Sn3Ge3P5N3 [P-6, hexagonal]
functional: MACE-MPA-0 (machine-learned potential)
remark: doubtful: it relaxed to a cell whose proportions differ from the given one's by over 8%
V/N: 20.3 Å^3/atom

Sr3Pb3Nb4S16 [C2/m, monoclinic]
functional: DFT-PBEsol
V/N: 26.5 Å^3/atom

TmNi3Ga2 [P6/mmm]
functional: DFT-PBE
V/N: 14.8 Å^3/atom

Sn3Ge3Se3TeS2 [Amm2, orthorhombic], external pressure of 0.5 GPa
functional: CHGNet 0.3.0 (machine-learned potential)
remark: doubtful: it relaxed to a cell whose proportions differ from the given one's by over 8%
V/N: 26.1 Å^3/atom

BaSnNb2O6 [P4/mmm, tetragonal]
functional: SevenNet-0 (machine-learned potential)
V/N: 14.1 Å^3/atom

Fe3Ir4In [Pmmm]
functional: DFT-PBEsol
V/N: 14.1 Å^3/atom

spinel MgGa2O4 [Fd-3m, cubic]
functional: GFN1-xTB (tight binding)
V/N: 11.0 Å^3/atom

HfP2S6 [Fdd2, orthorhombic]
functional: DFT-PBEsol
V/N: 27.1 Å^3/atom

CaFeSn2O6 [Amm2], at 8 GPa
functional: MACE-MPA-0 (machine-learned potential)
V/N: 12.2 Å^3/atom

ordered Ge0.625Si0.375 [Cm, monoclinic], ε_biax = +3% in the (001) plane
functional: DFT-r2SCAN
V/N: 22.6 Å^3/atom

Ta4V2C3N3 [P-62m]
functional: SevenNet-l3i5 (machine-learned potential)
V/N: 10.4 Å^3/atom

MgZnNBr [R3m, rhombohedral], external pressure of 1 GPa
functional: PBE+D3(BJ)
V/N: 14.6 Å^3/atom

TaPt3S2Se6 [Pm], -2% biaxial strain in the (010) plane
functional: PBE+D3(BJ)
V/N: 19.7 Å^3/atom

MgZnHF3 [Cmcm, orthorhombic]
functional: optB88-vdW
V/N: 11.0 Å^3/atom

Ruddlesden-Popper Sr2TiO4 [I4/mmm, tetragonal], ε_biax = +2% in the (110) plane
functional: PW91
V/N: 14.3 Å^3/atom
measured: unstrained Sr2TiO4 (I4/mmm): volume = 13.58 Å³/atom (diffraction)

KH2PO3Te [Cm], +1.2% uniaxial strain along [010]
functional: DFT-r2SCAN
V/N: 16.6 Å^3/atom

ordered Ge2.5Si0.5N4 [F-43m, cubic], +0.5% strain applied along the [001] axis
functional: DFT-PBE
V/N: 10.0 Å^3/atom

PbHgSTe [R3m]
functional: DFT-PBE
V/N: 36.2 Å^3/atom

ordered Cu2Sb0.25As0.75 [Amm2, orthorhombic]
functional: PET-OMAD-S (machine-learned potential)
V/N: 14.3 Å^3/atom

C14 ZrMn2 [P63/mmc, hexagonal], -0.75% strain applied along the [11-20] axis
functional: PET-OMat-S (machine-learned potential)
V/N: 14.3 Å^3/atom

ZrTi2N3 [P-3m1, trigonal], -1.5% strain applied along the [0001] axis
functional: PET-OMAD-S (machine-learned potential)
V/N: 10.1 Å^3/atom

CsNa2CuSe2 [P4mm, tetragonal]
functional: PET-MAD-S 1.6+D3(BJ) (machine-learned potential)
V/N: 30.0 Å^3/atom

ordered W0.75Mo0.25Ge0.25Si1.75 [Cm, monoclinic], ε_biax = +1.2% in the (001) plane
functional: SevenNet-l3i5 (machine-learned potential)
V/N: 14.1 Å^3/atom

PbZrO3 [P4mm, tetragonal]
functional: DFT (LDA)
V/N: 14.1 Å^3/atom
measured: PbZrO3 (Pbam): volume = 14.25 Å³/atom (300 K, diffraction)

Ba2CaWO6 [I4/m, tetragonal], ε_biax = -1.2% in the (110) plane
functional: DFT-PBE
V/N: 14.9 Å^3/atom
measured: unstrained Ba2CaWO6 (I4/m): volume = 14.81 Å³/atom (diffraction)

Pd4Se [P-421c, tetragonal], +1% strain applied along the [001] axis
functional: DFT-PBE
V/N: 16.2 Å^3/atom

TiGeO4 [P63mc]
functional: rigid-ion Morse (force field)
V/N: 22.0 Å^3/atom

CaCu2ZrS4 [Pc, monoclinic], ε_biax = +2.4% in the (100) plane
functional: DFT-PBEsol
V/N: 17.6 Å^3/atom

SnNbS2Se2 [P3m1, trigonal], external pressure of 8 GPa
functional: PBE+D3(BJ)
V/N: 18.9 Å^3/atom

DyZnTl [P63/mmc, hexagonal]
functional: DFT-PBEsol
V/N: 22.6 Å^3/atom

ZnSnO3 [Pca21, orthorhombic]
functional: MACE-MPA-0 (machine-learned potential)
V/N: 11.5 Å^3/atom

Y4Ti3SnO14 [R-3m]
functional: DFT-r2SCAN
V/N: 12.0 Å^3/atom